Computed values

r2SCAN gives YAuSnS3 in Cmcm, no. 63 a formation energy per atom of -1.18 eV per atom.
r²SCAN+rVV10 gives Ge2SeTe in Pmn2_1, no. 31 an average volume per atom of 26.1 Å^3/atom.
MACE-MPA-0 (machine-learned potential) predicts that Pr2O2Te in P-3m1, no. 164 (remark: without LO-TO splitting) has a highest-frequency Γ mode without LO–TO splitting of 332 1/cm.
mBEEF predicts that Ir4Rh5Ni in P4/mmm has a DOS within ~0.2 eV of E_F of 1.139 states/eV per atom.
SCAN gives SnSi6CGe6 in Cm, no. 8 a DOS within ~0.4 eV of E_F of 0.067 states/eV per atom.
r2SCAN predicts that Mn4IrPdNi2 in Cmmm, no. 65 (at 10 GPa) has a net magnetization of 1.81 μB per atom.
HSE06 predicts that MgZn4Se2Te3 in R3m, no. 160 has a computed band gap of 1.61 eV.
rSCAN gives Al2B4SbAs5 in Cm a DOS within ~0.4 eV of E_F of 0.119 states/eV per atom.
rVV10 gives Zr3Se2 in I4/mmm (at 1.5 GPa) a DOS within ~0.2 eV of E_F of 0.425 states/eV per atom.
optB86b-vdW predicts that O in P4_12_12, no. 92 has a largest single-site spin moment (m_max) of 0.814 μ_B and an energy relative to the C2/m phase of 4.80 meV/atom.
PET-OMAD-S (machine-learned potential) predicts that Al3In3Se2S4 in P1, no. 1 has an average volume per atom of 20.9 Å^3/atom.
PET-MAD-S 1.6 (machine-learned potential) predicts that VPd2 in Immm, no. 71 (+1% biaxial strain in the (010) plane) has an average volume per atom of 14.2 Å^3/atom. Experiment gives unstrained VPd2 (Immm) a volume of 14.18 Å³/atom (diffraction).
r2SCAN predicts that CdGa2PbAs4 in I-42m, no. 121 has an elastic constant C44 of 39.72 GPa, a Poisson's ratio (Voigt–Reuss–Hill average) of 0.278, a longitudinal wave velocity of the polycrystalline aggregate of 4.076 km s⁻¹, a transverse acoustic velocity v_T in polycrystalline form of 2.261 km s⁻¹ and a Debye temperature from elastic constants of 252.4 K.
PBEsol predicts that FeRh2Ga3 in P4/mmm, no. 123 has a bulk modulus B_0 of 211 GPa.
PBEsol predicts that CoB2SnO6 in R-3, no. 148 has a computed band gap of 0.44 eV.
GFN1-xTB (tight binding) gives a sheet of NbS2 a lowest ω_opt(Γ) (< 0 if imaginary) of 126.1 1/cm.